When YAu4Al2 [Pnma] is calculated with DFT (r2SCAN), the volume is 18.8 Å³/atom.
When Fe<sub>5</sub>Co [P-3m1, trigonal] is calculated with DFT (r2SCAN), the unscreened plasma energy of free electrons is 6.08 eV, the lowest plasmon is 7.04 eV, the plasmonic quality −ε1/ε2 at 633 nm is 0.13, the sunlight absorbed by an opaque piece is 38 %, the daylight through a 10 nm film is 24 % and the width of hyperbolic range is 0.00 eV.
We ran DFT (r2SCAN) on YPd2Ga [Pnma] and found that its absorption of a small sphere in water (400 to 700 nm) is 18 μm²/μm³ and its absorption of a small sphere in water (700 to 1350 nm) is 5.6 μm²/μm³.
We ran DFT (r2SCAN) on Zr<sub>6</sub>ZnAs<sub>2</sub> [P-62m, hexagonal] and found that its bulk modulus is 124 GPa.
We ran r2SCAN+rVV10 on the 119Sn nuclear gamma resonance (NGR) spectrum of GaSnSe<sub>2</sub> [I4/mcm, tetragonal] and found that its isomer shift against CaSnO3 or SnO2 (Sn) is 3.43 mm/s, its quadrupole splitting (Sn) is 2.81 mm/s, its field gradient Vzz (Sn) is -33.9 ×10²¹ V/m² and its field gradient's asymmetry (Sn) is 0.00.
When Zr4InC2As [P-6m2] is calculated with DFT (r2SCAN), the colour CIELAB (L*) is 73, the colour CIELAB (a*) is 2, the colour CIELAB (b*) is 5 and the colour CIELAB (C*) is 5.
We ran r2SCAN+rVV10 on La<sub>4</sub>SeS<sub>5</sub> [Immm, orthorhombic] and found that its electron mass (along b) is 0.33 m_e and its electron mass (along a) is 0.34 m_e.
When Ba<sub>2</sub>Pt<sub>4</sub>InSn<sub>3</sub> [P-4m2, tetragonal] is calculated with DFT (r2SCAN), the width of hyperbolic range is 0.00 eV and the mean interband ε2 from 800 to 2500 nm is 36.
When Sr<sub>3</sub>VN<sub>3</sub> [Cmcm, orthorhombic] is calculated with hybrid DFT (HSE06), the calculated least direct gap is 2.21 eV and the calculated band gap with spin-orbit coupling is 1.82 eV.
We ran DFT (r2SCAN) on LaMg<sub>2</sub>Ni<sub>9</sub> [R-3m, rhombohedral] and found that its reflectance (450 nm) is 58 %, its reflectance (550 nm) is 63 %, its reflectance (633 nm) is 63 % and its reflectance (650 nm) is 63 %.
We ran r2SCAN+rVV10 on TlSrInTe<sub>3</sub> [Cmcm, orthorhombic] and found that its nearest neighbours (In–Te) is 2.76 Å, its nearest neighbours (Sr–Te) is 3.32 Å and its nearest neighbours (Tl–Te) is 3.52 Å.
When RbCdAuS2 [Pcca] is calculated with r2SCAN+rVV10, the electron mass (along a) is 0.37 m_e, the electron mass (along b) is 0.40 m_e and the electron mass (along c) is 0.51 m_e.
When Nd<sub>2</sub>Al<sub>3</sub>Ge<sub>4</sub> [Cmce, orthorhombic] is calculated with DFT (r2SCAN), the mean Bader basin volume (Nd) is 20.1 Å³, the mean Bader basin volume (Al) is 10.3 Å³ and the mean Bader basin volume (Ge) is 27.6 Å³.
When Y<sub>3</sub>Ni<sub>4</sub>Zn<sub>2</sub> [Amm2, orthorhombic] is calculated with DFT (r2SCAN), the unscreened plasma energy of free electrons is 3.91 eV, the least unscreened plasma energy over polarisations is 3.50 eV, the lowest plasmon is 13.35 eV, the plasmonic quality −ε1/ε2 at 633 nm is 0.34, the sunlight absorbed by an opaque piece is 37 % and the daylight through a 10 nm film is 26 %.
We ran r2SCAN+U+rVV10 on Al<sub>2</sub>CrCl<sub>8</sub> [Pca2<sub>1</sub>, orthorhombic] and found that its magnetisation is 0.17 T.
When Ba5ScSe6 [C2/m] is calculated with r2SCAN+rVV10, the volume is 32.6 Å³/atom.
When MgCoRh<sub>2</sub> [P4/mmm, tetragonal] is calculated with DFT (r2SCAN), the site moments (Mg) is -0.04 μB, the site moments (Co) is 2.46 μB and the site moments (Rh) is 0.78 μB.
We ran DFT (r2SCAN) on BaFeRuP<sub>2</sub> [I-4m2, tetragonal] and found that its resistivity times mean free path along worst axis is 118 ×10⁻¹⁶ Ω m².
We ran DFT (r2SCAN) on Na<sub>3</sub>PSe<sub>3</sub>S [R3c, rhombohedral] and found that its electrons per atom (filled shells, P 3p) is 2.9, its electrons per atom (filled shells, Se 4p) is 4.8, its band centre from the valence band top (filled shells, Se 4p) is -2.02 eV, its electrons per atom (filled shells, S 3p) is 4.8 and its band centre from the valence band top (filled shells, S 3p) is -2.47 eV.
We ran DFT (r2SCAN) on Heusler Ba<sub>2</sub>HgSn and found that its bulk modulus is 28 GPa.
We ran DFT (r2SCAN) on langasite-type La<sub>3</sub>Zn<sub>3</sub>SbSi<sub>2</sub>O<sub>14</sub> and found that its distance to the next valence band is 0.00 eV.
We ran DFT (r2SCAN) on Pt<sub>3</sub>Ge [I4/mcm, tetragonal] and found that its volume is 15.3 Å³/atom.
We ran r2SCAN+rVV10 on KNaNp2Br8 [P-1] and found that its energy above hull is 88 meV/atom, its cohesive energy is 3.84 eV/atom, its density is 4.61 g/cm³ and its formation energy with spin-orbit coupling is -1.816 eV/atom.
When Li9Ge4 [Cmcm] is calculated with DFT (r2SCAN), the volume is 15.5 Å³/atom. In the lab, it shows a volume of 16.61 Å³/atom (diffraction).
We ran DFT (r2SCAN) on BaRhP [P213] and found that its interband ε2 (0.5 eV) is 29, its interband ε2 (0.75 eV) is 25, its interband ε2 (1 eV) is 24, its interband ε2 (1.25 eV) is 20, its interband ε2 (1.5 eV) is 14 and its interband ε2 (2 eV) is 19.
When Nb<sub>3</sub>Pt<sub>2</sub>N [P4<sub>1</sub>32, cubic] is calculated with DFT (r2SCAN), the field gradient Vzz (Nb) is 5.85 ×10²¹ V/m², the field gradient's asymmetry (Nb) is 0.62, the quadrupole coupling size (Nb) is 45.2 MHz, the highest NQR line (Nb) is 7.30 MHz, the field gradient Vzz (N) is 0.33 ×10²¹ V/m² and the field gradient's asymmetry (N) is 0.00.
When the 121Sb Mössbauer spectrum of La2MnRh3Sb4 [P-4m2] is calculated with DFT (r2SCAN), the mean isomer shift against InSb is 1.76 mm/s.
We ran DFT (r2SCAN) on HfRh<sub>4</sub>Zn<sub>2</sub>Ga [P4/mmm, tetragonal] and found that its unscreened plasma energy of free electrons is 3.87 eV, its lowest plasmon is 14.32 eV, its sunlight absorbed by an opaque piece is 48 %, its daylight through a 10 nm film is 22 %, its width of hyperbolic range is 0.00 eV and its mean interband ε2 from 800 to 2500 nm is 24.
We ran DFT (r2SCAN) on Ca2AuZn4Ge3 [P-4m2] and found that its volume is 19.0 Å³/atom.
When Rh<sub>4</sub>AuGa<sub>3</sub> [P4/mmm, tetragonal] is calculated with DFT (r2SCAN), the plasma frequency is 4.38 eV, the rms Fermi velocity is 5.08 ×10⁵ m/s, the resistivity times mean free path is 15.1 ×10⁻¹⁶ Ω m², the lowest plasma frequency is 4.33 eV, the highest plasma frequency is 4.40 eV and the resistivity times mean free path along best axis is 14.8 ×10⁻¹⁶ Ω m².
When Ti<sub>3</sub>MoGa<sub>2</sub> [P4/mmm, tetragonal] is calculated with DFT (r2SCAN), the shear modulus is 51.0 GPa, the Young's modulus is 136 GPa, the Poisson ratio is 0.34, the density is 6.66 g/cm³, the hydrostatic bulk modulus is 139 GPa and the universal anisotropy index is 0.54.
When the 121Sb nuclear gamma resonance (NGR) spectrum of Rb<sub>4</sub>RhSbBr<sub>12</sub> [P4/mmm, tetragonal] is calculated with r2SCAN+rVV10, the isomer shift against InSb (Sb) is 0.96 mm/s and the quadrupole coupling (Sb) is -0.03 mm/s.